{"formula": "Ge2NBr", "case": "sheet", "xc": "HSEsol", "ionisation energy [eV]": 5.69}
{"formula": "ferroelectric lithium niobate", "case": "(11-20)-oriented surface, 5.1-Å-thick slab", "xc": "DFT-LDA", "ionisation energy [eV]": 6.94}
{"formula": "GaSe (gallium selenide)", "case": "freestanding sheet", "xc": "DFT (PBEsol)", "ionisation energy [eV]": 5.85}
{"formula": "trigonal SnGe₃", "sg": "P-3m1, no. 164", "case": "(10-10)-oriented surface, film thickness: 3.6 Å, termination: H", "xc": "DFT (PBEsol)", "ionisation energy [eV]": 4.71}
{"formula": "monoclinic BaSeS₃", "sg": "P2₁/m, no. 11", "case": "(001)-oriented surface, 20.4-Å-thick slab", "xc": "r²SCAN+D3(BJ)", "ionisation energy [eV]": 5.15}
{"formula": "Janus PtSSe", "case": "freestanding sheet, N = 2 layers", "xc": "DFT-LDA", "remark": "doubtful", "ionisation energy [eV]": 5.87}
{"formula": "laurionite-type HPbOBr", "case": "(100)-oriented surface, 10.9-Å-thick slab", "xc": "optB86b-vdW", "ionisation energy [eV]": 6.69}
{"formula": "3R-MoS2", "sg": "R3m", "case": "sheet, 5 layers", "lab value": "MoS2 (2H monolayer, P63/mmc): ionisation energy = 6.02 eV (monolayer, UPS)", "xc": "DFT-LDA", "remark": "doubtful", "ionisation energy [eV]": 5.53}
{"formula": "tetragonal CdBaPF", "sg": "P4/nmm, no. 129", "case": "(100)-oriented surface, 8.7-Å-thick slab", "xc": "r2SCAN meta-GGA", "ionisation energy [eV]": 3.72}
{"formula": "GaTe (gallium telluride)", "case": "neutral Te-on-Ga antisite (site 3 of 3) in a sheet, calculated in a cell of 36 atoms", "xc": "PBE+D3", "remark": "doubtful", "ionisation energy [eV]": 4.67}
{"formula": "titanium dioxide(B)", "sg": "C2/m, no. 12", "case": "(100)-oriented surface, 11.6-Å-thick slab", "lab value": "TiO2 (anatase, I41/amd): ionisation energy = 7.3 eV (valence band maximum relative to vacuum)", "xc": "vdW-DF-cx", "remark": "doubtful: a label or description may not fit the structure that was computed", "ionisation energy [eV]": 5.87}
{"formula": "chalcopyrite copper indium diselenide", "case": "(110)-oriented surface, 8.2-Å-thick slab", "lab value": "CuInSe2 (I-42d): ionisation energy = 5.65 eV (single crystal, (011) face, photoelectron spectroscopy)", "xc": "DFT-LDA", "ionisation energy [eV]": 5.33}
{"formula": "rhombohedral bismuth selenide", "case": "freestanding sheet, N = 2 layers", "xc": "PBE+D3(BJ)", "ionisation energy [eV]": 5.58}
{"formula": "tetragonal LaNbO₄ (lanthanum niobate)", "sg": "I4₁/a, no. 88", "case": "(001)-oriented surface, 14.7-Å-thick slab", "xc": "DFT (PBEsol)", "ionisation energy [eV]": 6.71}
{"formula": "monoclinic SbAsO₄", "sg": "P2₁/m, no. 11", "case": "freestanding sheet, layer number N = 1", "xc": "r²SCAN+D3(BJ)", "ionisation energy [eV]": 6.98}
{"formula": "cubic strontium fluoride", "case": "(311)-oriented surface, 5.3-Å-thick slab", "lab value": "SrF2 (Fm-3m): ionisation energy = 10.96 eV (printed as work function, Fermi energy plus half the gap)", "xc": "HSE06@PBE", "ionisation energy [eV]": 7.95}
{"formula": "SnGeS2", "sg": "Cm", "case": "(010) surface, 5.9 Å film", "xc": "vdW-DF2", "ionisation energy [eV]": 4.85}
{"formula": "trigonal Ca₂NCl (calcium nitride chloride)", "sg": "P-3m1, no. 164", "case": "(11-20)-oriented surface, 7.2-Å-thick slab", "xc": "HSE06@PBE", "ionisation energy [eV]": 3.31}
{"formula": "monoclinic Sc₂O₃ (scandium oxide)", "sg": "C2/m, no. 12", "case": "(100)-oriented surface, 22.5-Å-thick slab", "xc": "r2SCAN meta-GGA", "ionisation energy [eV]": 6.81}
{"formula": "rhombohedral ZnSiN₂ (zinc silicon nitride)", "sg": "R3m, no. 160", "case": "(11-20)-oriented surface, 4.6-Å-thick slab", "xc": "DFT (PBE)", "ionisation energy [eV]": 5.55}
{"formula": "GeBiSbTe₄", "case": "freestanding sheet", "xc": "DFT (PBE)", "remark": "doubtful", "ionisation energy [eV]": 4.52}
{"formula": "zinc-blende CdTe", "sg": "F-43m", "case": "(110) surface, 11.3 Å film", "lab value": "ionisation energy = 5.78 eV ((110) face)", "xc": "DFT (PBE)", "ionisation energy [eV]": 5.28}
{"formula": "HfPtS4", "sg": "P2/m", "case": "sheet, 2 layers", "xc": "PBE+D3(BJ)", "ionisation energy [eV]": 6.10}
{"formula": "rhombohedral Mg₂AsI", "sg": "R3m, no. 160", "case": "(11-20)-oriented surface, 8.9-Å-thick slab", "xc": "PBE+D3", "ionisation energy [eV]": 5.12}
{"formula": "GaAlTeSe", "case": "freestanding sheet", "xc": "PBEsol+D3(BJ)", "remark": "doubtful", "ionisation energy [eV]": 5.09}
{"formula": "InS", "sg": "P63/mmc", "case": "sheet, 4 layers", "xc": "r²SCAN+D4", "ionisation energy [eV]": 6.16}
{"formula": "BiSbSe₃", "case": "freestanding sheet", "xc": "DFT (PBE)", "remark": "doubtful", "ionisation energy [eV]": 5.60}
{"formula": "rhombohedral AgP₂BiSe₆", "sg": "R-3, no. 148", "case": "freestanding sheet, N = 4 layers", "xc": "r²SCAN+D3(BJ)", "ionisation energy [eV]": 5.73}
{"formula": "rutile GeO2", "sg": "P42/mnm", "case": "(100) surface, 6.6 Å film", "xc": "HSE06@PBE", "ionisation energy [eV]": 9.83}
{"formula": "hexagonal HfSiC₂", "sg": "P6₃mc, no. 186", "case": "(10-10)-oriented surface, 8.8-Å-thick slab", "xc": "HSE06@PBE", "ionisation energy [eV]": 4.87}
{"formula": "bulk Janus 3R-MoSSe", "case": "freestanding sheet, N = 2 layers", "xc": "HSE06 hybrid DFT", "remark": "doubtful", "ionisation energy [eV]": 4.82}
{"formula": "monoclinic Sn₃ZrS₈", "sg": "P2/m, no. 10", "case": "freestanding sheet, N = 2 layers", "xc": "r²SCAN+rVV10", "ionisation energy [eV]": 6.97}